Formula  Symmetry  Method  Result  lab value
Se  C2/m  PBE+D3(BJ)  atomic volume 22.1 Å^3/atom  Se (P21/c): volume 28.47 Å³/atom (173 K, diffraction)
In2PAs  P-4m2  r²SCAN  elastic stiffness coefficient c33 91.48 GPa; elastic stiffness coefficient c44 42.59 GPa; Poisson's ratio (Voigt–Reuss–Hill average) 0.283; empirically predicted hardness HV 4.851 GPa; longitudinal sound velocity vl (polycrystalline) 4.546 km s⁻¹; shear sound speed (polycrystalline) 2.499 km s⁻¹  -